Na2Cu3(SeO3)4·4H2O (P21/c): calculated and measured properties

Volume. Calculations give 11.14 Å³/atom with r2SCAN+U and 11.14 Å³/atom with r2SCAN meta-GGA. Measurements give 11.22 Å³/atom (296 K, diffraction).